First-principles data

Q: What does PBEsol0 give for triclinic ordered Hg₀.₂₅Zn₀.₇₅Te [P1]?
A: The theoretical max. energy gap near E_F is 2.068 eV and the theoretical E_LUMO − E_HOMO is 2.068 eV.

Q: What does r2SCANh give for a Cu_Zn center (site 3 of 4) in monoclinic Cd₃Zn₄O₇ [Cm] (1 out of 12) (remark: doubtful)?
A: The theoretical max. energy gap near E_F is 0.786 eV and the theoretical E_LUMO − E_HOMO is 0.786 eV.

Q: What does HISS+SOC give for a Se_Te⁰ center in trigonal Pb₂SnSe₂Te [P3m1] (supercell of 24 atoms)?
A: The theoretical max. energy gap near E_F is 0.332 eV and the theoretical E_LUMO − E_HOMO is 0.332 eV.

Task: estimate the HSE06 result for an As_Te center (next to 3 In) in tetragonal AgIn₅Te₈ [P4̄2m] (1 out of 16) (remark: doubtful).
Answer: theoretical max. energy gap near E_F 0.826 eV
In experiments on undoped AgIn5Te8 (P-42m), the band gap is 1.11 eV (optical).

Task: estimate the HISS+SOC result for a Teᵢ⁰ center in monoclinic ordered HfSe₁.₄Te₀.₆ [Cm] (supercell of 30 atoms).
Answer: theoretical max. energy gap near E_F 0.440 eV and theoretical E_LUMO − E_HOMO 0.440 eV

Q: What does HSE06 give for Cu substituting for Au (4-fold site) in KAuH3 [I4/mmm] (1 in 8)?
A: The theoretical max. energy gap near E_F is 1.159 eV and the theoretical E_LUMO − E_HOMO is 1.159 eV.

Q: What does PBEsol+D3 give for monoclinic ordered Ga₀.₂₅Al₀.₇₅As [Cm]?
A: The theoretical max. energy gap near E_F is 1.358 eV and the theoretical E_LUMO − E_HOMO is 1.358 eV.
In experiments on Ga0.25Al0.75As (alloy, F-43m), the band gap is 2.0 eV (300 K, indirect, Schottky barrier photoresponse).

Q: What does HSE06 give for Sb substituting for Te in CsRbHgTe [F-43m] (1 in 8)?
A: The theoretical max. energy gap near E_F is 0.982 eV and the total spin magnetic moment of the cell is 1 Bohr magnetons.

Q: What does HSE06 give for Na substituting for Bi in tetradymite-type Bi2Te2Se [R-3m] (1 in 14) (remark: doubtful: the k-mesh, or the interpolation on it, may be too coarse)?
A: The theoretical max. energy gap near E_F is 0.713 eV.
When undoped Bi2Te2Se (kawazulite, rhombohedral tetradymite-type, R-3m) is measured, the band gap is 0.3 eV (single crystal, 295 K, infrared reflectance with Kramers-Kronig analysis).

Q: What does GW (G0W0 from r2SCAN) give for a Se_S⁰ center (site 1 of 3) in rhombohedral ordered Hg₀.₄Zn₀.₆S₀.₆Se₀.₄ [R3m] (supercell of 40 atoms)?
A: The theoretical max. energy gap near E_F is 0.624 eV and the theoretical E_LUMO − E_HOMO is 0.624 eV.

Q: What does HSE06 give for a neutral In-on-Al antisite (site 4 of 9) in InAl9Sb10 [P1] (40-atom cell)?
A: The theoretical max. energy gap near E_F is 1.680 eV and the theoretical E_LUMO − E_HOMO is 1.680 eV.

Task: estimate the SCAN+rVV10 result for a Bi_Sb center (next to 2 B and 2 Ga) in monoclinic Ga₄BAs₃Sb₂ [Cm] (1 out of 10).
Answer: theoretical max. energy gap near E_F 0.368 eV and theoretical E_LUMO − E_HOMO 0.368 eV

Task: estimate the r2SCAN result for a V_S⁰ center (site 2 of 4) in triclinic Rb₂AgPS₄ [P1̄] (supercell of 32 atoms).
Answer: theoretical max. energy gap near E_F 2.574 eV and theoretical E_LUMO − E_HOMO 2.574 eV
Experimentally, undoped Rb2AgPS4 (P-1) has a band gap of 2.6 eV (298 K, diffuse reflectance).

Q: What does r2SCAN+rVV10 give for wadsleyite (dimagnesium silicate)?
A: The theoretical max. energy gap near E_F is 5.579 eV and the theoretical E_LUMO − E_HOMO is 5.579 eV.
When Mg2SiO4 (forsterite, Pnma) is measured, the band gap is 8.7 eV (300 K, normal-incidence specular reflectance).

Task: estimate the r2SCAN0+SOC result for rhombohedral LuIn₈As₉ [R3m] (two solute atoms far from each other).
Answer: theoretical max. energy gap near E_F 1.516 eV and theoretical E_LUMO − E_HOMO 1.516 eV

Q: What does revPBE0 give for rhombohedral double perovskite Ba₂BiTaO₆?
A: The theoretical max. energy gap near E_F is 4.378 eV and the theoretical E_LUMO − E_HOMO is 4.378 eV.
Experimentally, Ba2BiTaO6 (R-3) has a band gap of 3.2 eV (film, 40 nm, optical absorption).